Computed values

Task: estimate the DFT (LDA) result for C-site B (B_C) (site 6 of 8) in HfSiC2 (P1, No. 1) (1 in 16) (remark: doubtful: it includes the strain energy of another functional's geometry).
Answer: substitutional energy 1.34 eV

Task: estimate the PBE+D3(BJ) result for a nanosheet of β-lead monoxide (1 layer).
Answer: electron effective mass 0.41 mₑ

Q: What does DFT (r2SCAN) give for the neutral Hf vacancy (V_Hf) (8-fold site) in Hf2SnSiO8 (I-4m2, No. 119) (24-atom cell, from the pure elements)?
A: The formation enthalpy is 18.80 eV.

Q: What does DFT-PBE give for SnSiO4 (Cmmm, No. 65) (remark: doubtful: it includes the strain energy of another functional's geometry)?
A: The ΔEf is -1.87 eV per atom.

Task: estimate the DFT-PBEsol result for the (100) surface of K5Ba2Sb3 (I4/mmm) (8.7 Å film).
Answer: mean nearest-neighbor separation 3.493 Å, height difference between the highest and lowest nuclei in the film 6.372 Å and closest atom–atom distance 3.407 Å

Task: estimate the DFT-PBEsol result for aluminum diboride (AlB2) (P6/mmm, No. 191).
Answer: mean density of states in a window of roughly ±0.2 eV centred on EF 0.124 states/eV per atom

Q: What does MACE-MPA-0 (machine-learned potential) give for the neutral Sn vacancy (V_Sn) in SnSb2Te4 (R-3m, No. 166) (28-atom cell, from the pure elements) (remark: doubtful: it includes the strain energy of another functional's geometry)?
A: The formation enthalpy is 0.58 eV.

Task: estimate the DFT (r2SCAN) result for TaNbC2 (Pmma, No. 51).
Answer: mean density of states in a window of roughly ±0.4 eV centred on EF 0.363 states/eV per atom

Q: What does DFT (r2SCAN) give for the (100) surface of TiSnO4 (I-4m2, No. 119) (5.7 Å film)?
A: The IP is 6.59 eV.

Q: What does DFT-PBEsol give for the (110) surface of Fe2CoMn (P4/mmm) (3.9 Å film)?
A: The surface energy σ is 2.96 J m-2.

Q: What does DFT (LDA) give for the (11-20) surface of PtSeTe (P3m1, No. 156) (7.8 Å film)?
A: The work function is 5.21 eV.

Task: estimate the DFT (r2SCAN) result for neutral In on the Sc site (In_Sc) in ScZnInO4 (R3m, No. 160) (under +3% of biaxial strain in the (0001) plane, 28-atom cell, from the pure elements) (remark: doubtful: it includes the strain energy of another functional's geometry).
Answer: formation enthalpy 4.91 eV

Q: What does DFT (r2SCAN) give for Hf2ZrTiO8 (C222, No. 21)?
A: The alloy formation enthalpy from the I-4m2 parent compounds HfTiO4 and HfZrO4 is 5.561 meV/atom.

Q: What does hybrid DFT (HSE06) give for a nanosheet of TiSSe?
A: The IP is 6.71 eV.

Task: estimate the r2SCAN+rVV10 result for the neutral Sb vacancy (V_Sb) (site 2 of 2) in Bi2Sb2Se3Te3 (Cm, No. 8) (30-atom cell, from the pure elements) (remark: doubtful: it includes the strain energy of another functional's geometry).
Answer: formation enthalpy 2.29 eV

Q: What does revPBE give for the (11-20) surface of HfZrN2 (P-6m2) (9.4 Å film)?
A: The calculated bandgap is 0.00 eV.

Q: What does DFT-PBE give for Na2TaNbO6 (C2, No. 5)?
A: The D_calc is 4.933 g/cm³, the mean nearest-neighbor separation is 2.050 Å, the unit cell dimension a is 5.204 Å, the unit-cell parameter b is 9.719 Å, the cell length c is 5.649 Å and the lattice parameter β (conventional cell) is 101.5 degrees.

Task: estimate the PBE0 result for Hf12AsS20Se3 (R3) (remark: doubtful).
Answer: calculated largest gap near EF 1.166 eV

Q: What does GLLB-SC give for skippenite (Bi2Se2Te)?
A: The calculated bandgap is 1.47 eV.
Experimentally, Bi2Se2Te (alloy, R-3m) has a band gap of 0.25 eV (ARPES at 10-80 K).

Task: estimate the PET-OMat-S (machine-learned potential) result for Si-site Bi (Bi_Si) in Pt2GeSi (P2_1/m, No. 11) (1 in 8).
Answer: substitutional energy 1.76 eV

Task: estimate the DFT-PBE result for the (100) surface of Pb6S5Se (C2/m, No. 12) (12.8 Å film).
Answer: surface energy σ 0.28 J m-2

Task: estimate the PW91 result for the (001) surface of rock-salt scandium mononitride (Fm-3m, No. 225) (9.0 Å film).
Answer: IP 3.28 eV

Q: What does PET-OMat-S (machine-learned potential) give for the (11-20) surface of InAlNSb (P3m1, No. 156) (5.8 Å film)?
A: The surface energy σ is 0.32 J m-2.

Task: estimate the BLYP result for the (111) surface of L12 Zr3Al (5.1 Å film).
Answer: mean density of states in a window of roughly ±0.2 eV centred on EF 1.904 states/eV per atom